Computed values

Rb2ScAgBr6 [P4/mmm, tetragonal], ordering with P4/mmm symmetry, 67% of pairs unlike / TPSS / calculated band gap 1.94 eV
LiOsCa2O6 [Fm-3m, cubic], 12 GPa / PBE / calculated band gap 0.00 eV
CdGa2SnO6 [P-3m1, trigonal], at the lattice parameters of CdAl2SnO6 / r2SCAN+D3(BJ) (remark: doubtful: the gap is so narrow that the bands may be crossed or inverted) / calculated band gap 0.08 eV
monoclinic ZrO2 [P21/c], -4.5% biaxial strain in the (001) plane, other dimensions held / HSE06@PBE / calculated band gap 5.77 eV; vs experiment: unstrained ZrO2 (P21/c): band gap = 5.5 eV
GeSi4 [R-3m] / PBEsol / calculated band gap 0.43 eV; vs experiment: Si0.8Ge0.2 (alloy, amorphous): optical gap = 1.62 eV (film, hydrogenated (a-Si1-xGex:H), glow discharge)
stishovite (silica) [P4_2/mnm, tetragonal], shear strain of +1.2% between the [100] and [001] directions / HSE06@PBE / calculated band gap 7.84 eV; vs experiment: unstrained SiO2 (P42/mnm): optical gap = 8.75 eV (single crystal, 290 K, optical absorption threshold)
Cd2ZnS2Se [Imm2, orthorhombic], (010) biaxial strain, ε_∥ = -2.4%, ε_⊥ = 0 / HSE06@PBE / calculated band gap 1.84 eV
MgZnO2 [P-4m2, tetragonal], +1.2% (001) biaxial strain / GLLB-SC / calculated band gap 4.19 eV; vs experiment: MgZnO2 (alloy, P63mc): band gap = 4.5 eV (film)